First-principles data

r2SCAN+D3(BJ) run on SiH (P3̄m1, no. 164) finished: unit-cell parameter a = 3.862 angstrom, lattice parameter c = 4.933 angstrom; vs experimental value: a = 3.83, c = 5.4 Å (diffraction)
PBEsol run on ordered Ge₁.₅Si₁.₅N₄ (P6̄, no. 174), S atom occupying a N lattice site (next to 3 Si), 1 of 16 replaced finished: unit-cell parameter a = 8.090 angstrom, lattice parameter c = 3.013 angstrom, average distance from the dopant site to its 3 nearest neighbors = 2.140 angstrom, ΔV_atom/V_atom = 6.048 %
PBE+D3(BJ) run on NbMo3S8 (Pmm2), Sb substituting for S (site 1 of 4), 1 in 16 finished: unit-cell parameter a = 3.183 angstrom, lattice constant b = 12.30 angstrom, lattice parameter c = 5.492 angstrom, average distance from the dopant site to its 3 nearest neighbors = 2.832 angstrom, ΔV_atom/V_atom = 2.477 %
r2SCAN run on ZnSiO₃ (zinc metasilicate) (Imm2, no. 44), N atom occupying an O lattice site (site 3 of 4), 1 of 30 replaced finished: unit-cell parameter a = 2.735 angstrom, lattice constant b = 10.90 angstrom, lattice parameter c = 5.863 angstrom, average distance from the dopant site to its 4 nearest neighbors = 1.962 angstrom, ΔV_atom/V_atom = 0.392 %
LDA run on Co₂PdNi₂ (I4mm, no. 107), Pt atom occupying a Ni lattice site (next to 4 Co, 4 Ni and 4 Pd), 1 of 10 replaced finished: unit-cell parameter a = 2.520 angstrom, lattice parameter c = 17.61 angstrom, average distance from the dopant site to its 12 nearest neighbors = 2.568 angstrom, ΔV_atom/V_atom = 1.919 %
PBE run on Ta4NbC5 (R-3m) finished: unit-cell parameter a = 3.168 angstrom, lattice parameter c = 38.79 angstrom
PBEsol run on Ge2Si9C (P3m1) finished: unit-cell parameter a = 3.761 angstrom, lattice parameter c = 18.53 angstrom
PBE run on GaAlAsSb (Pmm2, no. 25), Fe atom occupying a Ga lattice site, dopant: Fe, 12.5% finished: unit-cell parameter a = 4.200 angstrom, lattice constant b = 4.227 angstrom, lattice parameter c = 5.986 angstrom, average distance from the dopant site to its 4 nearest neighbors = 2.507 angstrom, ΔV_atom/V_atom = -0.856 %
PBE run on B2NAs (Cm) finished: unit-cell parameter a = 6.183 angstrom, lattice constant b = 2.796 angstrom, lattice parameter c = 5.154 angstrom, ρ_calc = 4.206 g/cm3, average nearest-neighbor distance = 1.649 angstrom, lattice parameter β (conventional cell) = 101.6 deg
PBEsol run on Hf2PtNiSn2 (R3m) finished: unit-cell parameter a = 4.368 angstrom, lattice parameter c = 21.39 angstrom, ρ_calc = 11.95 g/cm3, average nearest-neighbor distance = 2.631 angstrom, shortest nearest-neighbor distance = 2.592 angstrom
PBE run on ordered Sc₀.₆In₀.₄N (C2/m, no. 12) finished: unit-cell parameter a = 10.77 angstrom, lattice constant b = 3.255 angstrom, lattice parameter c = 7.925 angstrom, ρ_calc = 5.938 g/cm3, average nearest-neighbor distance = 2.257 angstrom, lattice parameter β (conventional cell) = 119.0 deg
r2SCAN run on Mg₂OsH₆ (Fm3̄m, no. 225) finished: unit-cell parameter a = 6.633 angstrom; vs experimental value: a = 6.683 Å (K2PtCl6 type, powder, X-ray and neutron diffraction)